Simulation summary

| formula | space group | system | theory | remark | result | observed |
|---|---|---|---|---|---|---|
| β-MoSi2 | P6222 | - | DFT-LDA | - | formation energy -0.6 eV per atom | MoSi2 (I4/mmm): formation enthalpy -137.1 kJ/mol (298 K, combustion calorimetry) |
| potassium fluorohafnate (K2HfF6) | #15 | under biaxial strain of +1% in the (001) plane | GGA-PBEsol | - | longest distance from Hf to its first shell of neighbours 2.191 Å; strain normal to the (001) plane -0.682 % | - |
| TaTiRu2Rh2Co2 | #47 | under biaxial strain of +2.4% in the (001) plane, other dimensions fixed | PET-OMAD-S (machine-learned potential) | - | energy relative to the unstrained cell 24.82 meV/atom; mean in-plane stress, positive in tension 11.97 GPa | - |
| TlNb4O5F | #123 | - | WC | - | volume 13 Å³ per atom | - |
| ordered Hf0.5Ti0.5O2 | #26 | under biaxial strain of +1.5% in the (100) plane, other dimensions fixed | r2SCAN meta-GGA | - | electron effective mass 1.36 electron masses | - |
| CaAl2Si2 | #164 | - | r2SCAN meta-GGA | - | density of states within about 0.2 eV of the Fermi level 0.089 states/eV per atom | - |
| ordered In0.5Sc0.5N | #123 | - | GGA-PBE | - | density 6.331 g/cm³; mean distance to the nearest neighbour 2.300 Å; lattice constant a 3.253 Å; lattice constant c 4.654 Å; mean distance from the In site to its 6 nearest neighbours 2.309 Å | - |
| zirconium(IV) chloride (ZrCl4) | #13 | under biaxial strain of +1.2% in the (010) plane | PBE+D3(BJ) | - | static dielectric constant 6 | - |
| 1T-CrTe2 | P-3m1 | - | DFT-LDA | - | density of states at the Fermi level 0.511 states/eV per atom; mean Fermi velocity 5.054 10⁵ m/s; spin polarisation near the Fermi level 59.82 %; largest spin moment on one atom 2.424 μB | - |
| HfRu2NiSi4 | #6 | uniaxially strained by +1% along [001] | r2SCAN meta-GGA | - | longest distance from Ru to its first shell of neighbours 3.068 Å; mean transverse strain -0.455 % | - |
| Ta2VC3 | #71 | under biaxial strain of +2.4% in the (100) plane | GGA-PBEsol | - | volume 11 Å³ per atom | - |
| Pt3SSe2Te3 | - | freestanding sheet | HSE06 hybrid DFT | - | calculated band gap 0.0 eV | - |
| W4Mo3 | #12 | - | DFT-LDA | - | calculated band gap 0.0 eV | - |
| Ge2Ti2Te5 | #164 | - | r²SCAN+rVV10 | doubtful: it includes the strain energy of another functional's geometry | formation energy -0.4 eV per atom | - |
| ordered Ba0.5Ca0.5NbO3 | #123 | under biaxial strain of -1% in the (001) plane | PET-OMat-S (machine-learned potential) | - | volume 14 Å³ per atom | - |
| InSbSeTe2 | - | freestanding sheet | r2SCAN meta-GGA | - | calculated smallest direct gap 1.171 eV | - |
| caesium dichloroiodide (CsICl2) | #166 | - | GGA-PBE | without LO-TO splitting | highest zone-center phonon 251 cm⁻¹ | - |
| K2RuCl3Br3 | R3m | - | MACE-MPA-0 (machine-learned potential) | - | formation energy -1.2 eV per atom | - |
| ordered Sn0.5Ge0.5C7 | #115 | under biaxial strain of +1% in the (001) plane | GGA-PBE | - | energy relative to the unstrained cell 3.079 meV/atom; mean in-plane stress, positive in tension 6.340 GPa | - |
| ordered AlAs0.25P0.75 | #215 | - | PET-MAD-S 1.6 (machine-learned potential) | without LO-TO splitting | highest zone-center phonon 421 cm⁻¹ | - |
| In3GaTe2S2 | P3m1 | +0.75% biaxial strain in the (0001) plane | PBE+D3(BJ) | - | calculated smallest direct gap 0.341 eV | - |
| ordered Sn0.25Ge0.25Si0.5O2 | #143 | under biaxial strain of +0.8% in the (0001) plane | GLLB-SC | - | electron effective mass 0.74 electron masses | - |
| Ta2NbMoP4 | #156 | - | r2SCAN meta-GGA | - | density 9.041 g/cm³; mean distance to the nearest neighbour 2.507 Å; lattice constant a 3.303 Å; lattice constant c 13.11 Å; mean distance from the Nb site to its 6 nearest neighbours 2.531 Å | - |
| NiAs-type magnesium sulphide | - | - | DFT-LDA | - | energy relative to the P63mc structure -93.14 meV/atom | - |